1. 1T-SnSSe: DFT-LDA calculated direct band gap 1.014 eV
2. As₂Se₃, atomically thin sheet, strained +0.8% along both in-plane axes: r2SCAN meta-GGA (remark: doubtful: it relaxed to a cell whose proportions differ from the given one's by over 8%) E_vac − E_VBM 5.8 eV
3. ordered Mg₀.₂₅Zn₀.₇₅O (space group Amm2), uniaxial [001] strain of +2.25%: HSE06@PBE calculated direct band gap 2.948 eV [experiment: Mg0.25Zn0.75O (alloy, P63mc): band gap = 3.83 eV (film, optical absorption)]
4. ScLuS₃ (space group R3̄c): DFT (PBE) density ρ 4.439 g/cm^3, average nearest-neighbor distance ⟨dNN⟩ 2.477 Å, lattice parameter a 6.838 Å, unit-cell parameter c 17.52 Å, mean distance between the sulfur site and the 3 closest atoms 2.575 Å